First-principles data

- CsMnZrAsS2 in Cmcm: r2SCAN+rVV10 volume 25.8 Å³/atom
- cubic ordered Rb0.5Li0.5Sn in Fd-3m, cubic: r2SCAN density 3.79 g/cm³, energy above competing phases 42 meV/atom, cohesive energy 2.53 eV/atom
- orthorhombic Ca2NbN3 in Cmc21, orthorhombic: PBE formation energy -1.20 eV/atom
- orthorhombic Zr2Ni in Fddd, orthorhombic: PBE shear modulus 24.5 GPa, Young's modulus 69 GPa; vs lab value: Zr2Ni (I4/mcm): Young's modulus = 76.82 GPa (polycrystal, film, nanoindentation)
- hexagonal ordered Ba0.5Sr0.5O in P-6m2, hexagonal: r2SCAN density 5.71 g/cm³, energy above competing phases 73 meV/atom, cohesive energy 5.16 eV/atom
- triclinic palladium disulfide (PdS2) in P-1, triclinic, NSP calculation: HSE06+D3 volume 18.1 Å³/atom; vs lab value: PdS2 (Pbca): volume = 18.99 Å³/atom (diffraction)
- spinel manganese ferrite in Fd-3m, cubic: PBE largest atomic moment 3.61 μB, magnetisation 0.77 T, size of the spin polarisation at Fermi level 100 %, lead of parallel spins over the best other order -345 meV per magnetic atom; vs lab value: ordered moment = 4.6 μB (spinel, for Mn, 4.2 K, tetrahedral A site, neutron diffraction), saturation magnetisation = 0.5 T (spinel, 293 K)
- rhombohedral Ni6V2O11 in R-3, rhombohedral: r2SCAN+U density 4.67 g/cm³
- monoclinic MnV5O6 in C2/m, monoclinic: r2SCAN+U net magnetic moment 0.17 μB/atom
- RuO2 in Pnma, no spin: r2SCAN volume 11.5 Å³/atom; vs lab value: RuO2 (P42/mnm): volume = 10.45 Å³/atom (diffraction)
- rhombohedral Cu3Te2 in R-3m, rhombohedral: rev-vdW-DF2 formation energy -0.02 eV/atom
- rhombohedral InPa(BO3)2 in R-3, rhombohedral: HSE06 calculated band gap 3.59 eV
- rhombohedral Eu2NBr in R-3m, rhombohedral: r2SCAN+U energy of the trivalent state above the divalent one 1.01 eV per ion, shrinkage in volume from the divalent to the trivalent state 11.9 %
- monoclinic lithium manganese(III) oxide (LiMnO2) in P21/c, monoclinic: r2SCAN largest atomic moment 3.27 μB, magnetisation 0.00 T, lead of parallel spins over the best other order -36 meV per magnetic atom; vs lab value: LiMnO2 (Pmmn): ordered moment = 3.69 μB (for Mn, 11 K, neutron powder diffraction)
- monoclinic Sr2Mn3NiAs4 in C2/m, monoclinic: r2SCAN volume 22.0 Å³/atom
- Cu2FeS6 in Pnnm: PBE formation energy -0.21 eV/atom